First-principles data

[DFT-r2SCAN] hexagonal BP2Ti3V3 (space group P-62m): volume = 13 Å³/atom
[r²SCAN+rVV10] monoclinic thallium metaborate (space group P2_1): volume = 16 Å³/atom [measured: TlBO2 (P41): volume = 15.91 Å³/atom (diffraction)]
[DFT-PBE] tetragonal lanthanum iridium boride (LaIrB) (space group P4/nmm), NM calculation: volume = 20 Å³/atom
[r²SCANh] monoclinic zirconium nitride fluoride (space group P2_1/c): volume = 13 Å³/atom
[DFT-r2SCAN] monoclinic cesium copper fluoride (Cs3CuF5) (space group C2/c): volume = 24 Å³/atom
[DFT-PBE] trigonal cesium gold selenide (CsAu5Se3) (space group P-3m1): volume = 35 Å³/atom
[r²SCAN+U] monoclinic cadmium chromium oxide (Cd3Cr2O6) (space group C2/m): volume = 12 Å³/atom
[DFT-r2SCAN] hexagonal Zr-Ni-Be compound ZrNi2Be3 (space group P6/mmm): volume = 11 Å³/atom
[DFT-r2SCAN] monoclinic CdSeO4·H2O (space group P2_1/c): volume = 12 Å³/atom [measured: volume = 11.59 Å³/atom (diffraction)]
[DFT-r2SCAN] rhombohedral lithium magnesium nickel oxide (Li3MgNi4O8) (space group R-3m): volume = 9 Å³/atom
[r²SCAN+rVV10] rhombohedral silver rhodium selenide (AgRhSe2) (space group R3m): volume = 20 Å³/atom
[r²SCAN+U] orthorhombic sodium vanadium fluoride (NaVF3) (space group Imma): volume = 13 Å³/atom
[r²SCAN+U] orthorhombic FeGe2KO6 (space group Fdd2): volume = 17 Å³/atom
[DFT-r2SCAN] LuIn4 (space group Cmmm): volume = 24 Å³/atom
[DFT-PBE] SrPd2As2 (space group I4/mmm): volume = 20 Å³/atom
[r²SCANh] cubic lithium magnesium phosphide (LiMgP) (space group P-43m): volume = 18 Å³/atom
[DFT-PBE] tetragonal vanadium tin boride (V5SnB2) (space group I4/mcm): volume = 13 Å³/atom
[DFT-r2SCAN] orthorhombic rhodium palladium arsenide (RhPdAs) (space group Pnma): volume = 15 Å³/atom
[DFT-r2SCAN] trigonal scandium beryllium carbide (ScBe2C2) (space group P-3m1): volume = 9 Å³/atom
[DFT-r2SCAN] cubic manganese iron rhodium silicide (MnFeRhSi) (space group F-43m): volume = 12 Å³/atom
[DFT-r2SCAN] trigonal potassium zinc antimonide (KZn2Sb2) (space group P-3m1): volume = 28 Å³/atom
[r²SCAN+D4] H4SeO3I2 (space group P1): volume = 19 Å³/atom
[r²SCAN+U] tetragonal potassium tetraperoxochromate(V) (space group I-42m): volume = 14 Å³/atom [measured: volume = 14.14 Å³/atom (173 K, diffraction)]
[DFT-r2SCAN] tetragonal B5CK (space group P4/mmm): volume = 10 Å³/atom
[DFT-r2SCAN] tetragonal sodium beryllium phosphide (Na2Be5P4) (space group P-4m2): volume = 14 Å³/atom
[DFT-r2SCAN] trigonal sodium lithium zinc oxide (NaLiZnO2) (space group P3m1): volume = 11 Å³/atom
[r²SCANh] K2AgF6 (space group I4/mmm): volume = 16 Å³/atom
[r²SCAN+rVV10] tetragonal F2OPb2 (space group P4_2/mcm): volume = 20 Å³/atom [measured: F2OPb2 (P42/nmc): volume = 19.02 Å³/atom (diffraction)]
[DFT-r2SCAN] orthorhombic uranium vanadium boride (UVB4) (space group Pbam), NM calculation: volume = 10 Å³/atom
[DFT-r2SCAN] rhombohedral Ga4HgP4Se (space group R3m): volume = 22 Å³/atom
[r²SCAN+rVV10] orthorhombic magnesium telluride (space group Pnnm): volume = 34 Å³/atom [measured: MgTe (P63mc): volume = 33.00 Å³/atom (diffraction)]
[r²SCAN+rVV10] monoclinic copper(II) chloride (space group C2/c): volume = 21 Å³/atom [measured: CuCl2 (C2/m): volume = 21.92 Å³/atom (diffraction)]